HSE06 gives CdZn3Sn2O8 (R-3m, no. 166) a calculated widest gap near the Fermi level of 2.005 eV and a calculated gap between filled and empty levels of 2.005 eV. HSE06 predicts that an antimony dopant on a tellurium site (Sb_Te) (6-fold site) in La2Te3MoO12 (Pnma, no. 62) (1 in 12) has a calculated widest gap near the Fermi level of 2.034 eV, a calculated gap between filled and empty levels of 1.692 eV and a net spin moment of the cell of 1 μB. LDA gives Ag11SnP4Se16 (Cm) a calculated widest gap near the Fermi level of 0.275 eV and a calculated gap between filled and empty levels of 0.000 eV. HSE06 gives a neutral Sr-on-Ta antisite in Ba3SrTa2O9 (P63/m) (30-atom cell) (remark: doubtful: the cell, or its vacuum, may be too small for this result) a calculated widest gap near the Fermi level of 2.322 eV and a calculated gap between filled and empty levels of 1.584 eV. HSE06 predicts that a selenium dopant on a phosphorus site (Se_P) (next to 3 Al and 1 In) in InAl3PAs3 (P3m1, no. 156) (1 in 6) has a calculated widest gap near the Fermi level of 1.410 eV and a calculated gap between filled and empty levels of 0.000 eV. r2SCAN predicts that CdHg2Zn2Se5 (Cm, no. 8) has a calculated widest gap near the Fermi level of 0.293 eV and a calculated gap between filled and empty levels of 0.293 eV. HSEsol gives PrC3O6H3 (R3m) (remark: doubtful) a calculated widest gap near the Fermi level of 4.897 eV. MVS predicts that lanthanum vanadate (P2_1/c, no. 14) has a calculated widest gap near the Fermi level of 3.971 eV and a calculated gap between filled and empty levels of 3.971 eV. Measurements on it find a band gap of 3.5 eV (monoclinic monazite, powder).